## C4Se6 (space group No. 14)
MGGAC results
remark: doubtful
conduction-band effective mass: 1.64 m_e

## tetragonal strontium titanium oxide (space group No. 140), at 3 GPa
DD-r2SCANH results
theoretical band gap: 3.7 eV
experiment: SrTiO3 (perovskite, I4/mcm) at ambient pressure: band gap 3.26 eV (single crystal, 3 K, optical absorption)

## MgRh6Pd (space group No. 12)
DFT-PBEsol results
density ρ: 11.13 g/cc
average distance from each atom to its closest neighbor: 2.686 Å
length of lattice vector a: 8.528 Å
lattice parameter b: 3.830 Å
lattice parameter c: 7.660 Å
angle β between the conventional lattice vectors a and c: 116.8 °

## TiCo2IrSi5 (space group No. 156), +0.5% biaxial strain in the (0001) plane
rSCAN results
electronic DOS in a window of about ±0.2 eV centered on the Fermi energy: 0.487 states/eV per atom

## SrGeBr6 (space group No. 225)
evGW0@r2SCAN results
theoretical band gap: 3.0 eV

## Pb3S2Se (space group P63/mmc)
DFT (r2SCAN) results
remark: doubtful
conduction-band effective mass: 0.29 m_e

## Ti3Co4 (space group No. 139)
GAM results
ΔHf: -0.1 eV/atom

## Na2HfTaO6 (space group P4/mmm)
MACE-MPA-0 (machine-learned potential) results
ΔHf: -2.7 eV/atom